DFT results

Within DFT-LDA, a 2D slab of PbSn3O4 (space group P4mm, tetragonal) (3-layer stack) is found to have a computed direct band gap of 0.446 eV.
Within r²SCAN, a neutral Pd antisite on the Ru site (Pd_Ru) in RuPdSi4 (space group R-3m, rhombohedral) (24-atom cell, μi = μi(pure element)) (remark: doubtful: it includes the strain energy of another functional's geometry) is found to have a ΔEf of 0.02 eV.
Within GGA-PBEsol, the (111) face of face-centered cubic Rh (8.7 Å thick) is found to have a surface formation energy of 2.47 J/m2.
Within DFT-LDA, the (10-11) face of rosiaite-type SrSb2O6 (10.5 Å thick) (remark: doubtful: it includes the strain energy of another functional's geometry) is found to have a surface formation energy of 1.14 J/m2.
Within GGA-PBE, the (110) face of L10 NiPt (space group P4/mmm, tetragonal) (9.6 Å thick) is found to have a magnetic moment per atom of 0.56 Bohr magnetons per atom.
Within HSE, the (001) surface of InGaS3 (space group C2/m) (14.0 Å film) is found to have an ionization potential (IP) of 6.23 eV.
Within GGA-PBEsol, the (001) surface of RuSbS (space group P21/c) (5.7 Å film) is found to have a surface formation energy of 1.13 J/m2.
Within GGA-PBEsol, the (010) surface of MnFe3 (space group Cmmm) (3.9 Å film) (remark: doubtful) is found to have a surface formation energy of 2.79 J/m2.
Cu2AlInSe4 (space group I-4, tetragonal) was studied in HSE (remark: doubtful: it includes the strain energy of another functional's geometry), where its mixing energy relative to CuInSe2 and CuAlSe2 in the I-42d structure equals 1.929 meV/atom.
A neutral Sn vacancy (V_Sn) in SnGe2SeTe2 (space group P3m1, trigonal) (24-atom host supercell) was studied in AM05, where its computed largest Eg near the Fermi energy equals 0.383 eV and its computed energy gap between occupied and unoccupied states equals 0.000 eV.
Experimentally, BiVO4 (Pbcn) has a volume of 13.44 Å³/atom (diffraction). BiVO4 (space group P4/nbm, tetragonal) was studied in GGA-PBEsol, where its cell volume per atom equals 12.5 Å^3/atom.
Within HSE, the (001) face of tetragonal SnF2 (8.2 Å thick) is found to have a computed energy band gap of 4.60 eV.